Crystal; Space group; Case; Functional; Remark; Result; expt.
BaO₉Sr₂Ti₃; P3̄m1; -; r2SCAN; -; calculated minimum direct energy gap 2.466 eV; -
Mg₅O₇Zn₂; I4/mmm; -; rigid-ion Morse (force field); -; K_0 174 GPa; -
ZrPtSi2; Pmc21; +2% uniaxial strain along [010]; PBEsol; -; "D(E) averaged from about 0.2 eV below to about 0.2 eV above E_F 0.489 states/eV per atom; energy relative to the unstrained structure 3.737 meV per atom; uniaxial stress (tension positive) 3.904 GPa"; -
B1 aluminium nitride; -; -1% uniaxial strain parallel to [111]; PBEsol+D3; -; "energy relative to the unstrained structure 1.788 meV per atom; uniaxial stress (tension positive) -7.043 GPa"; -
Bi₂FeO₆Sc; R3; under biaxial strain of +0.75% in the (0001) plane; PET-OMat-S (machine-learned potential); not the ground state; lowest Γ-point phonon frequency excluding acoustic modes (imaginary reported as negative) 78.38 1/cm; -
Ba₂CuHgO₄; P4/mmm; -; PBEsol; -; D(E) averaged from about 0.2 eV below to about 0.2 eV above E_F 0.089 states/eV per atom; -
Mn5CdSe; P4/mmm; +0.8% biaxial strain in the (001) plane; PBEsol; -; "D(E) averaged from about 0.4 eV below to about 0.4 eV above E_F 0.827 states/eV per atom; maximum site-projected spin moment 3.201 μ_B; energy relative to the unstrained structure 0.963 meV per atom; avg. in-plane stress (+ = tension) 1.417 GPa"; -
BaGaGeH; P3m1; under biaxial strain of +4.5% in the (112̄0) plane; PET-OMat-S (machine-learned potential); -; "energy relative to the unstrained structure 22.53 meV per atom; avg. in-plane stress (+ = tension) 3.298 GPa"; -
ordered Cd₀.₂₅Mg₀.₇₅Te; Cm; -; PBEsol; -; electron band mass 0.15 m_0; -
In3NAs2; I-4m2; -; r2SCAN; -; K_0 74 GPa; -
gamma-Cu₃Sn; -; -; MACE-MPA-0 (machine-learned potential); -; volume per atom 15 Å^3/atom; Cu3Sn (Cmcm): volume 14.29 Å³/atom (293 K, diffraction)
GaPRu₂; P2₁; -3% uniaxial strain parallel to [001]; PBEsol; -; "energy relative to the unstrained structure 6.991 meV per atom; uniaxial stress (tension positive) -5.412 GPa"; -
ordered VS₀.₅Se₁.₅; P3m1; under biaxial strain of +1% in the (0001) plane; r²SCAN+rVV10; -; net magnetization 0.3 μ_B/atom; -
FeLiO₄Sn; I4̄m2; -; PBE; -; maximum site-projected spin moment 3.754 μ_B; -
Ge₂N₄Sn; Imma; -; PET-MAD-S 1.6 (machine-learned potential); -; lowest Γ-point phonon frequency excluding acoustic modes (imaginary reported as negative) 109.0 1/cm; -
lanthanum yttriate; P3m1; under biaxial strain of -1.2% in the (112̄0) plane; B3LYP; -; calculated band-gap energy 5.9 eV; -
cubic hafnium dioxide; Fm3̄m; -; TPSS; -; hole effective mass m_h* harmonically averaged over directions 0.719 m_0; -
Hf2VN3; P2/m; -1.2% biaxial strain in the (001) plane; MACE-MPA-0 (machine-learned potential); -; "energy relative to the unstrained structure 3.956 meV per atom; avg. in-plane stress (+ = tension) -4.861 GPa"; -
In2NCl; P3m1; -; optB88-vdW; -; calculated band-gap energy 0.0 eV; -
NaLiNb2O6; R3; -1.5% uniaxial strain along [0001]; LDA; -; hole effective mass m_h* harmonically averaged over directions 2.857 m_0; -
Mo₂SSe₂Te; P3m1; under biaxial strain of +0.5% in the (0001) plane; PBE0@PBE; -; calculated band-gap energy 1.7 eV; -
CoInNi; P3m1; lattice fixed to that of CoAgNi; PBEsol; -; "average nearest-neighbor distance ⟨d_NN⟩ 2.476 Å; average of the 12 shortest interatomic distances from the In site 2.668 Å"; -
zinc-blende SiGe; F-43m; at 3 GPa; LDA; -; volume per atom 20 Å^3/atom; -
Se₈Sn₃Ti; C2/m; under biaxial strain of -1% in the (100) plane; r²SCAN+D3(BJ); -; "maximum distance from Sn to its first-shell neighbors 2.729 Å; strain perpendicular to the (100) plane 1.260 %"; -
ordered In₀.₇₅Ga₀.₂₅Te; P3m1; under biaxial strain of -3% in the (0001) plane; PBE+D3(BJ); -; calculated band-gap energy 0.5 eV; -
FeSiZn₂; Fm3̄m; -; SevenNet-l3i5 (machine-learned potential); "not the ground state; without LO-TO splitting"; maximum zone-center phonon frequency (no LO-TO splitting) 246 1/cm; -
CHf₅N₄; C2/m; -1.5% [010] uniaxial strain, lateral dimensions fixed; PBE; -; "D(E) averaged from about 0.2 eV below to about 0.2 eV above E_F 0.274 states/eV per atom; energy relative to the unstrained structure 4.247 meV per atom; uniaxial stress (tension positive) -7.632 GPa"; -
ZrSiC2; P63mc; -; PBEsol; -; calculated band-gap energy 0.6 eV; -
Sb₂SeTe₂; -; 2D slab; PBEsol; doubtful; E_vac − E_VBM 5.5 eV; -
InO₃Sc; P3m1; lattice fixed to that of LaScO₃; SevenNet-0 (machine-learned potential); -; lowest Γ-point phonon frequency excluding acoustic modes (imaginary reported as negative) 104.7 1/cm; -
CaLi₂; Fd3̄m; under 1.5 GPa; PBE; -; "cell length a 8.494 Å; theoretical density 1.170 g cm⁻³; average nearest-neighbor distance ⟨d_NN⟩ 3.176 Å; average of the 6 shortest interatomic distances from the Li site 3.003 Å"; CaLi2 (Fd-3m) at ambient pressure: a = 8.856 Å (diffraction)
GeS₂Sb₂Te₂; R3m; -; LDA; -; calculated band-gap energy 0.4 eV; -